Calculated properties

* trigonal Ga$_{3}$P$_{2}$As (P3m1), in the Al$_{3}$P$_{2}$As lattice: HSE06@PBE calculated band-gap energy 2.0 eV
* monoclinic HgCd$_{2}$MgTe$_{4}$ (Pm), uniaxially strained by -2.25% along [010]: HSE06@PBE calculated band-gap energy 1.4 eV
* orthorhombic Mo$_{3}$WS$_{2}$Te$_{6}$ (Imm2), uniaxially strained by -1.5% along [100]: GGA-PBE calculated band-gap energy 0.3 eV
* Rb2TlBiCl6 (Fm-3m), on the lattice of Cs2TlBiCl6: HSE06@PBE calculated band-gap energy 2.4 eV
* rhombohedral AlGaSb$_{2}$ (R3m), biaxially strained by +1.5% in the (0001) plane: GGA-PBE calculated band-gap energy 0.0 eV
* monoclinic AlFeLa$_{2}$O$_{6}$ (C2/m): GGA-PBE calculated band-gap energy 0.6 eV
* tetragonal MnCuRbN$_{2}$ (P$\bar{4}$m2), P = 3 GPa: GGA-PBE calculated band-gap energy 0.0 eV
* NiAs-type MoN (P63/mmc), +2.25% biaxial strain in the (0001) plane: r²SCAN calculated band-gap energy 0.0 eV [experimental value: unstrained MoN (hexagonal, ordered, P63mc): band gap = 0 eV (a metal, no gap)]
* tetragonal InSc$_{2}$YN$_{4}$ (I$\bar{4}$m2), biaxially strained by +2.4% in the (110) plane: GGA-PBEsol calculated band-gap energy 0.6 eV
* 2H-NbSe2 (P63/mmc), +0.5% biaxial strain in the (0001) plane: r2SCAN+D3(BJ) calculated band-gap energy 0.0 eV [experimental value: unstrained NbSe2 (2H, P63/mmc): band gap = 0 eV (a metal, no gap)]
* orthorhombic TiBaO$_{3}$ (Amm2), biaxially strained by +1% in the (001) plane: LDA calculated band-gap energy 2.3 eV [experimental value: unstrained TiBaO3 (tetragonal, P4mm): band gap = 3.2 eV]
* CaCuAlSb2 (P3m1), +1.5% biaxial strain in the (0001) plane, other dimensions held: r²SCAN calculated band-gap energy 0.0 eV
* Ga3AlP4 (Cm): HSE06@PBE calculated band-gap energy 2.2 eV
* orthorhombic MnPO$_{4}$ (Cmcm), biaxially strained by +2% in the (001) plane: GGA-PBEsol calculated band-gap energy 0.0 eV
* 1T-HfS$_{2}$ (P$\bar{3}$m1), biaxially strained by +1.6% in the (0001) plane: HSE06@PBE calculated band-gap energy 1.9 eV [experimental value: unstrained HfS2 (P-3m1): band gap = 1.96 eV]
* cubic Mo$_{3}$Fe$_{5}$ (Im$\bar{3}$m), (111) biaxial strain, ε$_{∥}$ = +3.6%, ε$_{⊥}$ = 0: GGA-PBE calculated band-gap energy 0.0 eV
* cubic Ti$_{2}$SrBaO$_{6}$ (Fm$\bar{3}$m): HSE calculated band-gap energy 3.2 eV [experimental value: Ba0.5Sr0.5TiO3 (alloy, Pm-3m): optical gap = 3.96 eV (film)]
* W3Ag (Cmmm), at 3 GPa: revPBE calculated band-gap energy 0.0 eV
* K3CO3F (R-3c), +2% biaxial strain in the (10-10) plane: HSE06@PBE calculated band-gap energy 5.5 eV
* tetragonal CdLiPO$_{4}$ (I$\bar{4}$): GW (G₀W₀@PBE) calculated band-gap energy 5.5 eV
* cubic LaTe$_{2}$ (Pa$\bar{3}$): PBE+D3(BJ) calculated band-gap energy 0.0 eV
* ilmenite-type SnZnO$_{3}$ (R$\bar{3}$), P = 4.5 GPa: HSE calculated band-gap energy 3.4 eV [experimental value: SnZnO3 (R-3) at ambient pressure: optical gap = 3.7 eV (at an unstated temperature, by optical absorption)]
* orthorhombic BaI$_{2}$ (Pnma): GGA-PBE calculated band-gap energy 3.2 eV
* monoclinic Al$_{3}$GaB$_{2}$As$_{6}$ (Cm), biaxially strained by -1% in the (001) plane: GGA-PBE calculated band-gap energy 0.4 eV